Task: estimate the PET-MAD-S 1.6 (machine-learned potential) result for cubic Li₃Ge (#225).
Answer: V/N 14.8 A^3/atom

Task: estimate the PBE+U result for orthorhombic MnNiSiO₄ (#62).
Answer: net spin moment 0.00 Bohr magnetons per atom

Task: estimate the optB86b-vdW result for hexagonal LiAl₃ (#194) (remark: doubtful).
Answer: near-Fermi-level density of states (DOS, window half-width ≈ 0.2 eV) 0.351 states/eV per atom

Q: What does GGA-PBEsol give for GeSi3O8 (C2)?
A: The conduction-band effective mass is 0.59 m0.

Task: estimate the GGA-PBEsol result for a sheet of W2MoS5Se.
Answer: calculated direct band gap 1.758 eV

Q: What does GGA-PBEsol give for trigonal In₅ScN₆ (#157) (on the lattice of In5AlN6)?
A: The calculated direct band gap is 0.807 eV.

Task: estimate the r²SCAN result for rhombohedral bismuth monophosphide (BiP) (#160).
Answer: softest optical mode frequency at q = 0 (negative if unstable) 159.7 cm^-1

In experiments on LiBr (Fm-3m), the electronic permittivity is 3.2 (square of refractive index) and the refractive index is 1.784 (at 589 nm, 298 K).
Task: estimate the GGA-PBE result for NaCl-type lithium bromide.
Answer: average ε∞ 3.419, long-wavelength index of refraction (isotropic average) 1.849 and birefringence (ne − no) 0.000

Q: What does PW91 give for RuRhAl2 (P4/mmm)?
A: The near-Fermi-level density of states (DOS, window half-width ≈ 0.2 eV) is 0.387 states/eV per atom and the mean magnitude of the group velocity on the Fermi surface is 5.944 10⁵ m/s.

Task: estimate the r²SCAN result for orthorhombic PbCd₂SeTe₂ (#44) (at 2 GPa).
Answer: calculated VBM–CBM gap 1.32 eV

Q: What does GGA-PBE give for rhombohedral Mn₃Co₃S₈ (#166) (+1.2% biaxial strain in the (0001) plane)?
A: The net spin moment is 0.44 Bohr magnetons per atom.

Task: estimate the SevenNet-l3i5 (machine-learned potential) result for orthorhombic CoWP (#62).
Answer: V/N 12.3 A^3/atom

In experiments on NiBr2 (R-3m), the volume is 24.21 Å³/atom (diffraction).
Q: What does vdW-DF-C09 give for rhombohedral nickel dibromide (NiBr₂) (#166)?
A: The V/N is 21.8 A^3/atom.

As measured, CdF2 (Fm-3m) has an electron mass of 0.4 m_e.
Q: What does GGA-PBEsol give for fluorite cadmium difluoride (#225)?
A: The conduction-band effective mass is 0.37 m0.

In the lab, LaZn (Pm-3m) shows a volume of 26.37 Å³/atom (diffraction).
Task: estimate the r²SCAN result for B2 LaZn.
Answer: V/N 26.4 A^3/atom

Q: What does GGA-PBEsol give for tetragonal thorium digermanide (ThGe₂) (#141) (-0.75% biaxial strain in the (001) plane)?
A: The V/N is 22.1 A^3/atom.

Q: What does SevenNet-l3i5+D3(BJ) (machine-learned potential) give for monoclinic ordered Hf₀.₇₅Ti₀.₂₅S₂ (#10)?
A: The K0 is 45 GPa.

When Ga (Cmcm) is measured, the volume is 18.63 Å³/atom (220 K, diffraction).
Q: What does DFT-LDA give for body-centered tetragonal elemental gallium?
A: The V/N is 17.0 A^3/atom.

Task: estimate the PET-OMAD-S (machine-learned potential) result for trigonal ordered MgS₀.₅Se₀.₅ (#156).
Answer: V/N 24.3 A^3/atom

Q: What does GGA-PBE give for orthorhombic TbNiAl₃ (#62)?
A: The formation energy from the elements is -0.59 eV atom⁻¹.

Task: estimate the HSE06@PBE result for monoclinic ordered Mg₀.₅Cd₀.₅GeO₂ (#6).
Answer: calculated VBM–CBM gap 2.88 eV

Experiment gives unstrained SiC (β (cubic, 3C), F-43m) a band gap of 2.3 eV.
Q: What does SCAN give for 3C-SiC (F-43m) (+0.5% biaxial strain in the (001) plane)?
A: The calculated VBM–CBM gap is 1.62 eV.

Task: estimate the GGA-PBE result for hexagonal cesium cadmium tribromide (CsCdBr₃) (#194) (remark: without LO-TO splitting).
Answer: highest Γ-point phonon frequency 168 cm^-1

In experiments on CuAlO2 (R-3m), the electronic permittivity is 3.6 (single crystal, along c, refractive index from interference fringes).
Q: What does GGA-PBE give for delafossite CuAlO2 (R-3m)?
A: The softest optical mode frequency at q = 0 (negative if unstable) is 152.1 cm^-1, the average ε∞ is 5.511, the long-wavelength index of refraction (isotropic average) is 2.348 and the birefringence (ne − no) is -0.308.

Measurements on In2Te3 (F-43m) find a volume of 35.18 Å³/atom (diffraction).
Q: What does PBE+D3(BJ) give for Bi2Te3-type indium sesquitelluride (#166)?
A: The V/N is 30.0 A^3/atom.

Q: What does GGA-PBE give for monoclinic MnCr₂CoB₂ (#8) (remark: doubtful: it includes the strain energy of another functional's geometry)?
A: The formation energy from the elements is -0.33 eV atom⁻¹.

As measured, Li2CO3 (monoclinic, C2/c) has a density of 2.11 g/cm³.
Task: estimate the GGA-PBEsol result for monoclinic dilithium carbonate (Li₂CO₃) (#12).
Answer: theoretical density 2.305 g/cm³, average distance from each atom to its closest neighbor 1.545 Å, cell parameter a 8.468 Å, unit-cell edge length b 4.872 Å, lattice constant c 5.306 Å and β (conventional cell) 103.5 °

Task: estimate the optB88-vdW result for orthorhombic ordered SnZr₀.₅Ti₀.₅O₃ (#25) (+3% uniaxial strain along [001]) (remark: doubtful).
Answer: hole effective mass (harmonic mean over directions) 0.583 m0

Q: What does WC give for tetragonal ordered Sn₀.₀₆₂₅Ge₀.₀₆₂₅Si₀.₈₇₅ (#111) (+1.5% uniaxial strain along [001])?
A: The calculated direct band gap is 0.184 eV.

Task: estimate the GGA-PBE result for monoclinic ordered In₀.₅Al₀.₅As₀.₈₇₅Sb₀.₁₂₅ (#6).
Answer: V/N 27.2 A^3/atom

Q: What does PBE+D3(BJ) give for monoclinic AlPS₂Te₂ (#5) (+3% biaxial strain in the (001) plane) (remark: doubtful)?
A: The unit-cell edge length b is 9.770 Å.

Q: What does GGA-PBE give for monoclinic carbon dioxide (CO₂) (#15)?
A: The conduction-band effective mass is 1.09 m0.